Computed values

crystal  space group  system  measured  theory  remark  result
LuZnSn<sub>2</sub>  P4/nmm, no. 129  -  -  PBEsol+U+SOC  -  electronic DOS in a window of about ±0.2 eV centered on the Fermi energy 0.409 states/eV per atom
GaAl<sub>5</sub>SbAs<sub>5</sub>  P3m1, no. 156  -  -  v2-sregTM  -  theoretical direct gap E<sub>g</sub>,dir 0.540 eV
Sc<sub>2</sub>BiS<sub>4</sub>  C2/m, no. 12  -  -  DFT (PBEsol)  -  ΔE<sub>f</sub> -1.40 eV per atom
Cs<sub>2</sub>BaMg<sub>2</sub>S<sub>4</sub>  C2/m, no. 12  -  -  TASK  doubtful  direction-averaged hole mass m<sub>h</sub> (harmonic mean) 2.013 m₀
Sc<sub>2</sub>RuP  Amm2, no. 38  -  -  DFT (PBEsol)  without LO-TO splitting  top zone-centre optical mode 357 1/cm
Pt<sub>7</sub>Sb  Fm-3m, no. 225  -  -  DFT (PBEsol)  -  mean atomic volume 15.7 Å^3/atom
Cs<sub>2</sub>LiInCl<sub>6</sub>  P-3m1, no. 164  +0.75% [1-100] uniaxial strain  unstrained Cs2LiInCl6 (R-3m): volume = 28.02 Å³/atom (diffraction)  DFT (r2SCAN)  -  mean atomic volume 29.2 Å^3/atom
CeTaSbO  P4/nmm, no. 129  -  -  SevenNet-l3i5 (machine-learned potential)  -  softest optical mode frequency at q = 0 (negative if unstable) 57.31 1/cm